formula  symmetry  system  theory  remark  result  experimental value
ordered CdSnP₁.₅Sb₀.₅  C2  -  PET-OMAD-S (machine-learned potential)  -  bulk elastic modulus 56 GPa  -
NbNi₂Si₂  I4/mmm  -  DFT-r2SCAN  -  E_form -0.6 eV/atom  -
LaIn2Al2  I4/mmm  -  DFT-HSE06  -  atomic volume 24 A^3/atom  -
Pt5Ga  P-62m  -  r2SCAN-L  -  electronic density of states near the Fermi level (within about 0.2 eV) 1.052 states/eV per atom  -
GdCuMnGe₂  I-4m2  (100) biaxial strain, ε = -3.6%  DFT-PBEsol  -  electronic density of states near the Fermi level (within about 0.2 eV) 0.549 states/eV per atom; degree of spin polarisation around EF -25.32 %; maximum atom-resolved spin moment 7.058 Bohr magnetons; energy relative to the unstrained structure 28.78 meV per atom; mean in-plane stress (negative in compression) -7.992 GPa  -
W₂RhC  P6₃/mmc  -  DFT-HSE06  -  electronic density of states near the Fermi level (within about 0.2 eV) 0.432 states/eV per atom  -
ordered MgS₀.₅Te₀.₅  Pmn2₁  at a pressure of 1.5 GPa  DFT-HSE06  -  theoretical bandgap 2.8 eV  -
ordered Zr₀.₅Ti₀.₅S₂  P-3m1  (0001) biaxial strain, ε = -0.75%  PET-OMAD-S+D3(BJ) (machine-learned potential)  -  energy relative to the unstrained structure 1.024 meV per atom; mean in-plane stress (negative in compression) -1.188 GPa  -
Zr₃S₂Se₄  P-3m1  (0001) biaxial strain, ε = +1%  GFN1-xTB (tight binding)  doubtful: it relaxed to a cell whose proportions differ from the given one's by over 8%  theoretical direct band gap 0.060 eV  -
rock-salt ScN  Fm-3m  -  DFT-PBEsol  -  bulk elastic modulus 214 GPa  bulk modulus 221 GPa (powder, synchrotron XRD in a diamond anvil cell to 53.9 GPa)
Al₅P₂As₂Bi  R3m  -  r2SCAN-L  -  electronic density of states near the Fermi level (within about 0.2 eV) 0.049 states/eV per atom  -
ordered LiCl₀.₅I₀.₅  I-42d  (001) biaxial strain, ε = -3%  DFT-PBEsol  -  atomic volume 25 A^3/atom  -
Cu3Sn  P63/mmc  +2% biaxial strain in the (0001) plane  DFT-r2SCAN  -  electronic density of states near the Fermi level (within about 0.2 eV) 0.277 states/eV per atom; mean in-plane stress (negative in compression) 3.044 GPa  -
W3As4  I4/mmm  -  TM  -  E_form 0.1 eV/atom  -
AlSnTe₃  P-31m  -  optPBE-vdW  -  directionally averaged hole effective mass (harmonic mean) 0.550 m₀; modulus of rigidity (Hill average) 7.80 GPa; modulus of elasticity (Hill average) 20.92 GPa; second-order elastic constant C11 71.30 GPa; second-order elastic constant C12 25.21 GPa  -
LaCuAs₂  R-3m  -  DFT-r2SCAN  without LO-TO splitting  top zone-centre optical mode 145 cm-1  -